In experiments on HgBi2S4 (C2/m), the band gap is 1.41 eV (powder, diffuse reflectance).
Q: What does HSE06 give for cubic HgBi$_{2}$S$_{4}$ [No. 227]?
A: The calculated least direct gap is 1.33 eV.

Task: estimate the r²SCAN+rVV10 result for hexagonal Na$_{2}$Se$_{2}$ [No. 194].
Answer: calculated least direct gap 0.82 eV

Task: estimate the HSE06 result for orthorhombic AuCsS [No. 63].
Answer: calculated least direct gap 2.97 eV

Q: What does HSE06+D3 give for tetragonal LiNaS [No. 129]?
A: The calculated least direct gap is 4.70 eV, the density is 2.15 g/cm³ and the energy above competing phases is -40 meV/atom.

In the lab, HgAg2I4 (I-4) shows a band gap of 2.45 eV (nanostructure, diffuse reflectance).
Q: What does HSE06 give for tetragonal HgAg$_{2}$I$_{4}$ [No. 111]?
A: The calculated least direct gap is 2.03 eV.

Q: What does PBEsol give for NaPaO3 [R-3]?
A: The calculated least direct gap is 3.58 eV.

Task: estimate the HSE06 result for Ba3UO6 [R-3].
Answer: calculated least direct gap 4.24 eV

Q: What does HSE06 give for monoclinic AsOI [No. 4]?
A: The calculated least direct gap is 1.92 eV.

When SnP2S6 (R3) is measured, the band gap is 2.3 eV (layered rhombohedral R3, single crystal, UV-Vis-NIR transmission).
Task: estimate the HSE06 result for SnP2S6 [R3].
Answer: calculated least direct gap 2.37 eV and calculated band gap with spin-orbit coupling 2.16 eV

Q: What does HSE06 give for rhombohedral LiSi$_{6}$S [No. 166]?
A: The calculated least direct gap is 2.07 eV.

Task: estimate the HSE06 result for PbGeTe2 [R3m].
Answer: calculated least direct gap 1.18 eV

Task: estimate the HSE06 result for tetragonal CdLi$_{2}$O$_{2}$ [No. 115].
Answer: calculated least direct gap 3.06 eV

Experiment gives SnS (alpha-SnS, orthorhombic Pnma) a smallest direct gap of 1.39 eV (single crystal, 27 K, spectroscopic ellipsometry).
Task: estimate the r²SCAN+rVV10 result for orthorhombic SnS [No. 31].
Answer: calculated least direct gap 0.95 eV

Task: estimate the HSE06 result for PbZnGeO4 [Cc].
Answer: calculated least direct gap 4.83 eV

Q: What does r2SCAN give for tetragonal SrLiH$_{2}$F [No. 123]?
A: The calculated least direct gap is 3.00 eV.

Q: What does HSE06 give for K3Sc2V3O12 [P213]?
A: The calculated least direct gap is 4.96 eV.

Q: What does HSE06+D3 give for Rb2AgBiCl6 [Fm-3m]?
A: The calculated least direct gap is 3.87 eV, the density is 3.86 g/cm³ and the energy above competing phases is 39 meV/atom.

Task: estimate the HSE06 result for tetragonal SeBr$_{2}$Cl$_{2}$ [No. 121].
Answer: calculated least direct gap 3.40 eV

Q: What does r²SCAN+rVV10 give for orthorhombic NbK$_{2}$OBr$_{5}$ [No. 44]?
A: The calculated least direct gap is 1.10 eV.

Task: estimate the HSE06 result for Sr4SnS5 [I4/mmm].
Answer: calculated least direct gap 1.16 eV, density 3.88 g/cm³ and energy above competing phases 27 meV/atom

Experimentally, LiBO2 (P21/c) has an optical gap of 7.56 eV (vacuum-UV transmission cutoff).
Task: estimate the r2SCAN result for monoclinic LiBO$_{2}$ [No. 5].
Answer: calculated least direct gap 7.66 eV

Q: What does HSE06 give for PON [C2]?
A: The calculated least direct gap is 7.22 eV.

Q: What does HSE06 give for CaZrF6 [P-1]?
A: The calculated least direct gap is 8.68 eV.

Q: What does HSE06 give for orthorhombic IClF$_{2}$ [No. 62]?
A: The calculated least direct gap is 3.19 eV.